Computed values

When CsMn2P2 [I4/mmm] (under biaxial strain of +0.8% in the (001) plane) is calculated with PW91, the cell volume per atom is 21.8 Å³/atom. Measurements on unstrained CsMn2P2 (I4/mmm) find a volume of 23.87 Å³/atom (diffraction).

When RbFeF4 [P4/mmm] (under biaxial strain of +2% in the (001) plane) is calculated with PET-OMat-S (machine-learned potential), the cell volume per atom is 17.5 Å³/atom. Measurements on unstrained RbFeF4 (Pbcm) find a volume of 15.30 Å³/atom (diffraction).

We ran TPSS on ThOs2Si2 [I4/mmm] (+3% uniaxial strain along [001], other dimensions held) and found that its average DOS within approximately ±0.2 eV of the Fermi level is 0.534 states/eV per atom.

We ran r²SCAN on GeTiO3 [Pm-3m] and found that its cell volume per atom is 11.4 Å³/atom.

We ran GGA-PBEsol on NiZnSn2 [P-3m1] (at 7.5 GPa) and found that its length of lattice vector a is 4.064 Å, its lattice parameter c is 4.866 Å, its volumetric mass density is 8.623 g/cc, its mean nearest-neighbour distance is 2.501 Å, its shortest Ni nearest-neighbour distance is 2.433 Å and its largest Ni–ligand distance in the first coordination shell is 2.568 Å.

We ran LDA on Sn2SeTe [Pmn21] and found that its harmonic average of the effective mass of holes over crystal directions is 0.202 m₀.

We ran PBE0@PBE on InGaAlN3 [Cm] and found that its computed E_g (direct) is 3.086 eV.

When AgNiPCl [R3m] is calculated with GGA-PBE, the computed band gap is 0.00 eV.

We ran LDA on CdZnS2 [P3m1] and found that its harmonic average of the effective mass of holes over crystal directions is 0.435 m₀.

When CoFe [R-3m] is calculated with GGA-PBEsol, the cell volume per atom is 10.7 Å³/atom. Experimentally, CoFe (Pm-3m) has a volume of 11.66 Å³/atom (diffraction).

We ran PET-OMAD-S (machine-learned potential) on Al2PSb [R3m] and found that its lowest optical-branch frequency at the BZ center (negative for an imaginary mode) is 69.41 cm-1.

We ran SevenNet-0 (machine-learned potential) on CoPd [Pm-3m] and found that its ΔE (vs. P-6m2 phase) is 88.57 meV per atom.